Formula & Symmetry & System & Functional & Remark & Calculated band gap [eV] & experiment \\
\hline
gallium(III) sulfide & I4$_{1}$md & -1% uniaxial strain along [001] & PBEsol & - & 2.47 & unstrained Ga2S3 (monoclinic, Cc): band gap = 3.05 eV (single crystal, 300 K, thermoreflectance) \\
GaB4N3P2 & R3m & - & PBEsol & doubtful: the gap is so narrow that the bands may be crossed or inverted & 0.13 & - \\
WCo$_{2}$Ni$_{2}$Al$_{5}$ & R3m & - & PBEsol+DMFT & - & 0.00 & - \\
Sc$_{2}$PdCu & P4/mmm & - & HSE06 & - & 0.00 & - \\
TiTaNiCu$_{2}$ & P4/nmm & -3.6% biaxial strain in the (110) plane & PBEsol & - & 0.00 & - \\
C$_{2}$H$_{9}$N$_{5}$S$_{7}$ & P-1 & - & HISS & - & 1.82 & - \\
Ge$_{4}$Sn$_{4}$S$_{2}$Te$_{5}$Se & P2/m & +3% biaxial strain in the (001) plane & SOGGA & - & 0.00 & - \\
Cu3As2O8 & P-1 & -1.5% uniaxial strain along [100] & HSE06 & not the ground state & 3.31 & - \\
TiCo2Al5 & I4/mmm & - & HSE12 & - & 0.00 & - \\
Zr$_{4}$Au$_{4}$AlGa$_{3}$ & P-43m & +1% uniaxial strain along [001] & HSE06 & - & 0.94 & - \\
NaHoO2 & R-3m & - & TASK & - & 0.75 & - \\
UIr$_{6}$Ge$_{6}$ & P6/mmm & - & HSE12 & not the ground state & 0.00 & - \\
Ga$_{4}$AlBAs$_{4}$Sb$_{2}$ & Cm & - & vdW-DF3-opt1 & - & 0.25 & - \\
CaLaSe2 & P4/mmm & +0.75% biaxial strain in the (001) plane & HSEsol+SOC & - & 0.00 & - \\
Sn$_{2}$PtS$_{3}$Se$_{3}$ & P3m1 & at 3 GPa & optPBE-vdW & - & 0.00 & - \\
Fe2Co3Ni4 & C2/m & - & PBEsol & - & 0.00 & - \\